## FeB-type BMn in Pnma
vdW-DF3-opt2 results
atomic volume: 8.2 A^3/atom
observed: volume 8.58 Å³/atom (diffraction)

## cubic Cu3N
PBEsol results
atomic volume: 13.4 A^3/atom
observed: volume 13.87 Å³/atom (diffraction)

## Al2MgO4 spinel in Fd-3m
PET-MAD (a learned potential that was trained on r2SCAN), at its own relaxed structure and not DFT's results
atomic volume: 9.4 A^3/atom
observed: volume 9.45 Å³/atom (diffraction)

## hexagonal BaFe12O19 in P63/mmc
revPBE+D3 results
remark: D3 may have made this false
atomic volume: 10.8 A^3/atom
observed: volume 10.55 Å³/atom (diffraction)